First-principles data

With MS1, we obtain for W$_3$Au (space group Pm-3n) a computed band gap E$_g$ of 0.0 eV. With r²SCAN, we obtain for Pu$_2$Ir$_3$Rh$_3$B$_4$ (space group P6/mmm) (2/2 superlattice) a density of electronic states g(E) within roughly 0.4 eV on either side of the Fermi level of 0.582 states/eV per atom, a spin polarisation of the electronic states near the Fermi level of 59.23 % and a max. atomic spin moment m$_s$ of 5.364 μ_B. Calculations on ordered Hf$_{0.5}$Ti$_{0.5}$Pd$_3$ (space group P4/mmm) (2/2 superlattice) with GGA-PBEsol yield a volume of 15 A^3/atom. With PET-OMAD-S (machine-learned potential), we obtain for Hf$_3$Zr$_3$CN (space group P3) (1/1 superlattice) a Voigt–Reuss–Hill shear modulus of 65.12 GPa, a VRH-averaged elastic modulus E of 166.8 GPa, a frequency of the highest optical mode at Γ in the computed cell of 576.0 1/cm, a ν$_H$ of 0.281, an isotropic aggregate V$_P$ of 4.652 km/s and an isotropic aggregate V$_S$ of 2.568 km/s. With LAK, we obtain for SrMg2Au (space group Cmcm) a computed band gap E$_g$ of 0.0 eV. Calculations on Pd2Pb2SeS (space group Pc) (2 + 2 superlattice) with MACE-MPA-0 (machine-learned potential) (remark: doubtful: it relaxed to a cell whose proportions differ from the given one's by over 8%) yield a ΔH$_f$ of -0.3 eV/atom. With AM05, we obtain for VIr3 (space group Pm-3m) (remark: doubtful: it includes the strain energy of another functional's geometry) a ΔH$_f$ of -0.5 eV/atom. With r²SCAN, we obtain for AgAuIn$_4$ (space group P-3m1) (4/4 superlattice) a ΔH$_f$ of -0.1 eV/atom. Calculations on NbMoCN (space group P-3m1) (2 + 2 superlattice) with vdW-DF yield a ΔH$_f$ of -0.6 eV/atom. With PET-OMat-S (machine-learned potential), we obtain for CrMoCN (space group P-3m1) a K$_0$ of 361 GPa. With OFR2, we obtain for Ta2Mo3W3 (space group Pmmm) (1 + 1 superlattice) a density of electronic states g(E) within roughly 0.4 eV on either side of the Fermi level of 0.439 states/eV per atom. With HSE06+D3(BJ), we obtain for PdTeSe (space group P3m1) (1/1 superlattice) a density of electronic states g(E) within roughly 0.4 eV on either side of the Fermi level of 0.345 states/eV per atom, a Voigt–Reuss–Hill shear modulus of 30.51 GPa, a VRH-averaged elastic modulus E of 82.14 GPa, a ν$_H$ of 0.346, an isotropic aggregate V$_P$ of 3.926 km/s and an isotropic aggregate V$_S$ of 1.904 km/s. With GGA-PBEsol, we obtain for CeCuSi (space group P63/mmc) a density of electronic states g(E) within roughly 0.4 eV on either side of the Fermi level of 2.767 states/eV per atom, a spin polarisation of the electronic states near the Fermi level of 47.71 %, a Voigt–Reuss–Hill shear modulus of 52.38 GPa, a VRH-averaged elastic modulus E of 132.9 GPa, a c$_{11}$ of 187.3 GPa and a c$_{12}$ of 53.08 GPa. With RPA@PBEsol, we obtain for TiCo (space group Pm-3m) (remark: doubtful: it includes the strain energy of another functional's geometry) a ΔH$_f$ of -0.3 eV/atom. Experimentally, it has a formation enthalpy of -82.6 kJ/mol (298 K, direct synthesis calorimetry). Calculations on In2TeSe (space group R3m) with GGA-PBEsol yield a density of electronic states g(E) within roughly 0.4 eV on either side of the Fermi level of 0.281 states/eV per atom. With r²SCAN, we obtain for tetragonal NbRu a ΔH$_f$ of -0.2 eV/atom. With PET-OMat-S (machine-learned potential), we obtain for C15 HfCr$_2$ a Voigt–Reuss–Hill shear modulus of 64.27 GPa, a VRH-averaged elastic modulus E of 172.8 GPa, a c$_{11}$ of 263.6 GPa, a c$_{12}$ of 145.6 GPa, a c$_{44}$ of 68.04 GPa and a ν$_H$ of 0.344. Calculations on FeNiPd$_3$Au (space group Pmma) (2/2 superlattice) with GGA-PBEsol yield a volume of 14 A^3/atom. With r²SCAN, we obtain for Sc2NiRuGa2 (space group Pmma) (1 + 1 superlattice) a ΔH$_f$ of -0.6 eV/atom. Calculations on MnCoN$_2$ (space group P-4m2) (4/4 superlattice) with r²SCAN yield a mass per unit volume of 6.249 g cm⁻³, a mean nearest-neighbour distance of 1.821 Å, a cell length a of 2.968 Å, a c-axis lattice parameter of 17.12 Å, an average bond length from Co to its 4 closest atoms of 1.832 Å and an average bond length from Mn to its 4 closest atoms of 1.827 Å. Calculations on WB$_2$ (space group R-3m) with vdW-DF3-opt1 (remark: doubtful: it includes the strain energy of another functional's geometry) yield a ΔH$_f$ of -0.4 eV/atom. Calculations on a 2D sheet of Po$_3$Bi$_2$ (bilayer, one layer rotated by 180°, Po over deeper-lying Po) with HSE06+D3 yield an IP of 4.9 eV. With SevenNet-l3i5 (machine-learned potential), we obtain for NaLaNiCuAs$_2$ (space group P3m1) (1/1 superlattice) a ΔH$_f$ of -0.7 eV/atom. Calculations on Sc$_4$CuAuZnAl (space group R-3m) (2/2 superlattice) with MACE-MPA-0 (machine-learned potential) yield a Voigt–Reuss–Hill shear modulus of 40.02 GPa, a VRH-averaged elastic modulus E of 102.1 GPa, a c$_{11}$ of 142.2 GPa, a c$_{12}$ of 51.03 GPa, a c$_{13}$ of 35.39 GPa and a c$_{33}$ of 153.9 GPa.